{"formula": "C₁₇H₈F₃N₅", "sg": "No. 2", "xc": "HSE06 hybrid DFT", "computed band gap [eV]": 1.53}
{"formula": "PuBr4", "sg": "C2/m", "xc": "HSE06 hybrid DFT", "computed band gap [eV]": 1.37}
{"formula": "KH7C3O3", "sg": "C2/m", "xc": "HSE06 hybrid DFT", "computed band gap [eV]": 5.52}
{"formula": "K₃GaSe₃", "sg": "No. 14", "xc": "HSE06 hybrid DFT", "computed band gap [eV]": 3.25}
{"formula": "Ba₃B₂S₆", "sg": "No. 15", "xc": "HSE06 hybrid DFT", "computed band gap [eV]": 3.10}
{"formula": "Rb₄Fe₂S₅", "sg": "No. 2", "xc": "HSE06 hybrid DFT", "computed band gap [eV]": 2.53}
{"formula": "ZnGaAlTe₂Se₂", "sg": "No. 1", "xc": "r2SCAN+rVV10", "computed band gap [eV]": 1.89}
{"formula": "Ca₂AgOsO₆", "sg": "No. 146", "xc": "r2SCAN meta-GGA", "computed band gap [eV]": 0.00}
{"formula": "CaLa2NpN4", "sg": "Fmm2", "xc": "HSE06 hybrid DFT", "computed band gap [eV]": 0.94}
{"formula": "CaMg₆MnO₈", "sg": "No. 123", "xc": "HSE06 hybrid DFT", "computed band gap [eV]": 3.07}
{"formula": "Li2Ba2CeO5", "sg": "C2/m", "xc": "HSE06 hybrid DFT", "computed band gap [eV]": 4.02}
{"formula": "Sc3ZrPt2", "sg": "Pmc21", "xc": "r2SCAN meta-GGA", "computed band gap [eV]": 0.00}
{"formula": "Y₇CuS₅", "sg": "No. 63", "xc": "r2SCAN meta-GGA", "computed band gap [eV]": 0.00}
{"formula": "KHgBr₂Cl", "sg": "No. 11", "xc": "HSE06 hybrid DFT", "computed band gap [eV]": 3.35}
{"formula": "K₇Au₃O₂", "sg": "No. 139", "xc": "HSE06 hybrid DFT", "computed band gap [eV]": 1.57}
{"formula": "AuTl5Sb2", "sg": "R-3m", "xc": "HSE06 hybrid DFT", "computed band gap [eV]": 0.00}
{"formula": "Rb₄Re₆S₁₃", "sg": "No. 15", "xc": "HSE06 hybrid DFT", "computed band gap [eV]": 2.18}
{"formula": "Li₅PtO₅", "sg": "No. 12", "xc": "HSE06 hybrid DFT", "computed band gap [eV]": 0.00}
{"formula": "C₂H₅N₄O₃PZn", "sg": "No. 14", "xc": "HSE06 hybrid DFT", "computed band gap [eV]": 6.10}
{"formula": "RbK₄CuO₂Se", "sg": "No. 123", "xc": "r2SCAN+rVV10", "computed band gap [eV]": 1.39}
{"formula": "Ba₂BiCu₄O₈", "sg": "No. 65", "xc": "HSE06 hybrid DFT", "computed band gap [eV]": 0.00}
{"formula": "PbZrGeO₅", "sg": "No. 15", "xc": "HSE06 hybrid DFT", "computed band gap [eV]": 4.32}
{"formula": "Ga17Al12", "sg": "I-43m", "xc": "r2SCAN meta-GGA", "computed band gap [eV]": 0.00}
{"formula": "Bi₂GeO₅", "sg": "No. 62", "xc": "HSE06 hybrid DFT", "computed band gap [eV]": 3.62, "measured": "Bi2GeO5 (orthorhombic, Cmc21): optical gap = 3.35 eV (powder, nanostructure, from absorption edge near 370 nm, nanosheet microflowers, UV-vis diffuse reflectance)"}
{"formula": "Y₂S", "sg": "No. 164", "xc": "HSE06 hybrid DFT", "computed band gap [eV]": 0.00}
{"formula": "V₅O₁₂", "sg": "No. 1", "xc": "HSE06 hybrid DFT", "computed band gap [eV]": 2.19}
{"formula": "Pd₂CuSn", "sg": "No. 225", "xc": "r2SCAN meta-GGA", "computed band gap [eV]": 0.00}
{"formula": "calcium manganese germanium garnet", "sg": "No. 88", "xc": "r2SCAN+U", "computed band gap [eV]": 1.36}
{"formula": "Sc4BiSb2As", "sg": "P2/m", "xc": "HSE06 hybrid DFT", "computed band gap [eV]": 0.00}
{"formula": "ordered GeSe₀.₇₅S₀.₂₅", "sg": "No. 2", "xc": "HSE06 hybrid DFT", "computed band gap [eV]": 1.45, "measured": "GeSe0.75S0.25 (alloy, Pnma): band gap = 1.27 eV (nanostructure, diffuse reflectance)"}
{"formula": "Rb2KInF6", "sg": "Fm-3m", "xc": "HSE06 hybrid DFT", "computed band gap [eV]": 7.52}
{"formula": "Tl₃Sr₂USe₆", "sg": "No. 12", "xc": "HSE06 hybrid DFT", "computed band gap [eV]": 1.73}